Simulation summary

At the r2SCAN+U level, RbMoF₆ (Immm) shows a net magnetic moment of 0.1 μB/atom. According to r2SCAN meta-GGA, YPd4CuZn2 (R-3m) has a nearest neighbours (Pd–Cu) of 2.49 Å, a nearest neighbours (Pd–Zn) of 2.61 Å and a nearest neighbours (Y–Pd) of 2.88 Å. At the HSE06 hybrid DFT level, Rh2PdSn2 (P4/mbm) shows a calculated band gap of 0.0 eV. According to r2SCAN+U shifted to the HSE06 gap, Na₂CaWF₈ (Pmmm) has a refractive index at long wavelengths of 1.55, an electronic permittivity of 2.40, a refractive index at 589 nm of 1.56, a birefringence at long wavelengths of 0.024, a birefringence at 589 nm of 0.028 and a Abbe number of 53. According to r2SCAN meta-GGA, ZrPt₃Zn₂ (P3̄m1) has an absorption of a small sphere in water (400 to 700 nm) of 19 μm²/μm³ and an absorption of a small sphere in water (700 to 1350 nm) of 4.6 μm²/μm³. According to r2SCAN meta-GGA, MnCo₃ (Fm3̄m) has a reflectance (450 nm) of 58 %, a reflectance (550 nm) of 62 %, a reflectance (633 nm) of 69 % and a reflectance (650 nm) of 69 %. According to r2SCAN meta-GGA, Pd8Sn2Se (C2/m) has an interband ε2 (3 eV) of 9.2 and an interband ε2 (5 eV) of 5.9. According to r2SCAN+rVV10, ReSbOF₁₀ (Cmmm) has a volume of 15 Å³/atom. Measurements on ReSbOF10 (P2) find a volume of 15.71 Å³/atom (diffraction). According to r2SCAN meta-GGA, LiHfPtIn (F4̄3m) has a mean electron effective mass of 1.20 m_e. At the r2SCAN meta-GGA level, La2IrZnC (P4/mmm) shows a volume of 22 Å³/atom. According to r2SCAN meta-GGA, LaYTeO₆ (P3̄1c) has a distance to the next valence band of 0.00 eV. According to HSE06 hybrid DFT, Cs2NaSe2 (C2/m) has a calculated band gap of 2.1 eV. At the r2SCAN+rVV10 level, thallium cadmium triiodide (Pnma) shows a mean Bader basin volume (Tl) of 32.1 Å³, a mean Bader basin volume (Cd) of 18.7 Å³ and a mean Bader basin volume (I) of 43.0 Å³. According to r2SCAN meta-GGA, Lu2Ti2O5Se2 (I4/mmm) has an energy above hull of 15 meV/atom, a cohesive energy of 6.44 eV/atom and a density of 6.68 g/cm³. At the r2SCAN+U level, Li₄MnSiO₆ (C2) shows an electron density of states mass of 24 m_e, an effective density of conduction states at 300 K of 2.9e+21 per cm³, a distance to the next conduction band of its spin of 0.06 eV, a hole mass of 6.4 m_e, a hole density of states mass of 8.1 m_e and an effective density of valence states at 300 K of 5.8e+20 per cm³. At the r2SCAN+rVV10 level, NaGaPo₂ (I4/mcm) shows a permittivity at 633 nm (ε1) of 16 and a permittivity at 633 nm (ε2) of 13.